DFT results

HSE06 run on Ni7Pt2Ca3 [R-3m], neutral vacancy on the calcium sublattice (16-fold site), 36-atom simulation cell, with respect to the elemental phases (remark: doubtful: it includes the strain energy of another functional's geometry) finished: defect formation energy = 1.32 eV
HSE06 run on W2YbLiO8 [P2/c] finished: density of states within about 0.4 eV of the Fermi level = 0.228 states/eV per atom
vdW-DF2 run on SnPd8As2 [P-1], palladium-site gold (13-fold site), 1 out of 24 (remark: doubtful: it includes the strain energy of another functional's geometry) finished: substitution energy = 0.32 eV
r2SCAN run on Al3GaAs2Sb2 [P-4m2], neutral antimony-on-gallium antisite, 32-atom simulation cell finished: mean outward shift of the defect site's first shell of neighbours = 0.269 Å, largest shift of a host atom = 0.272 Å
HSE06 run on ZrNbSe4, Bi substituting for Zr in a sheet, 1 in 6 finished: substitution energy = 3.61 eV
r2SCAN run on In2AgAu9 [P4/mmm], gold-site cobalt (site 2 of 4), 1 out of 18 finished: density of states within about 0.4 eV of the Fermi level = 0.310 states/eV per atom, spin polarisation near the Fermi level = -5.67 %, net spin moment of the cell = 1.938 μB, largest spin moment on one atom = 1.960 μB
r2SCAN run on Ba2UCu2S5 [C2/m], neutral Cu vacancy, 30-atom cell, from the pure elements (remark: doubtful: it includes the strain energy of another functional's geometry) finished: defect formation energy = 0.28 eV
HSE06 run on K2Sn3Te5 [C2/m], (100) surface, 6.8 Å film finished: electron affinity = 3.28 eV
r2SCAN run on VTa3N4 [P-6m2] finished: lattice constant a = 2.899 Å, lattice constant c = 11.28 Å, density = 13.14 g/cm³, mean distance to the nearest neighbour = 2.177 Å, shortest distance between two atoms = 2.124 Å
HSE06 run on Ga4InAs3Sb2(11-20) surface [R3m], d_slab = 6.3 Å finished: ionization potential = 5.19 eV
PBEsol+DMFT run on CsCl-type CoSi [Pm-3m], cobalt-site titanium, x_Ti = 12.5% finished: largest lasting moment of a d shell in the paramagnet = 0.255 μB, largest instantaneous moment of a d shell = 1.692 μB
PBEsol run on Au2SrBa4O8 [I4/mmm], neutral hydrogen at an interstitial site, 60-atom simulation cell, with respect to the elemental phases finished: defect formation energy = 1.44 eV
r2SCAN run on Sn2ZrHfS8 [C2/m], neutral zirconium-on-tin antisite, 24-atom simulation cell finished: computed widest gap near the Fermi level = 0.465 eV, computed gap between filled and empty levels = 0.465 eV
r2SCAN+D3(BJ)-ATM run on GaPt3La2Si4 [C222], lanthanum-site barium, 1 out of 6 (remark: doubtful: it includes the strain energy of another functional's geometry) finished: substitution energy = 1.66 eV
r2SCAN run on InAl3N4 [Cmmm], neutral N vacancy (next to 4 Al and 2 In), 32-atom cell finished: mean outward shift of the defect site's first shell of neighbours = 0.003 Å, largest shift of a host atom = 0.225 Å
LDA run on GaNa5Ge2 [P21/m] finished: computed gap between filled and empty levels = 0.000 eV
r2SCAN run on Cu2PdPt(110) surface [Fm-3m], d_slab = 8.4 Å finished: surface energy = 1.71 J/m²
r2SCAN+D3(BJ)-ATM run on AlCuIrTi(110) surface [F-43m], d_slab = 8.5 Å finished: surface energy = 2.13 J/m²
r2SCAN run on Al3InAs3Sb [Pm], neutral antimony-on-arsenic antisite (next to 3 Al and 1 In), 32-atom simulation cell finished: mean outward shift of the defect site's first shell of neighbours = 0.139 Å, largest shift of a host atom = 0.143 Å
HSE06 run on α-MoNiO4, molybdenum-site platinum (site 1 of 2), 1 out of 4 finished: computed widest gap near the Fermi level = 1.209 eV, computed gap between filled and empty levels = 0.721 eV, net spin moment of the cell = 8 μB, largest spin moment on one atom = 1.708 μB [experiment: undoped MoNiO4 (C2/m): optical gap = 2.81 eV (powder, UV-Vis diffuse reflectance)]
r2SCAN run on HfSi2 [C2/c], silicon-site zinc (next to 6 Hf and 2 Si), 1 out of 20 finished: substitution energy = 0.03 eV
PBEsol run on ZnCo4 [I4/m] finished: transverse speed of sound in a polycrystal = 3.061 km/s, elastic Debye temperature = 461.3 K
r2SCAN+rVV10 run on In2CdSe4 [I-42m], neutral vacancy on the indium sublattice (site 2 of 2), 28-atom simulation cell finished: computed widest gap near the Fermi level = 0.954 eV, computed gap between filled and empty levels = 0.000 eV [experiment: undoped In2CdSe4 (P-42m): band gap = 1.55 eV (photocurrent spectral response in a photoelectrochemical cell)]
r2SCAN+D3(BJ) run on La3Ir3Ga2 [Cmcm], (110) surface, 7.8 Å film finished: density of states within about 0.2 eV of the Fermi level = 0.643 states/eV per atom
r2SCAN run on Pb6Se5 [C2/m], lead-site gallium (site 2 of 2), 1 out of 18 finished: density of states within about 0.4 eV of the Fermi level = 0.194 states/eV per atom
N12-SX run on AlYCO(11-20) surface [P63mc], d_slab = 5.1 Å finished: electron affinity = 2.16 eV
PBEsol run on MnNi3Zn2 [P-3m1], (10-10) surface, 3.5 Å film finished: work function = 4.33 eV
LDA run on In2Ni6AuAg [Cm] finished: volume = 13.3 Å³ per atom
HSE06 run on VNi14Ge [P4/mmm], neutral Ni vacancy (site 2 of 5), 32-atom cell finished: net spin moment of the cell = 17.11 μB, largest spin moment on one atom = 1.222 μB
HSE06 run on stannite SnHgCu2Te4, tin-site bismuth, 1 out of 4 (remark: doubtful: it includes the strain energy of another functional's geometry) finished: substitution energy = 0.92 eV
r2SCAN run on Pt3TeS2Se3 [P3m1], neutral vacancy on the selenium sublattice (site 1 of 3), 36-atom simulation cell, with respect to the elemental phases (remark: doubtful: it includes the strain energy of another functional's geometry) finished: defect formation energy = 1.25 eV
vdW-DF2 run on Cu5Ag2(001) surface [I4/mmm], d_slab = 11.9 Å finished: density of states within about 0.2 eV of the Fermi level = 0.295 states/eV per atom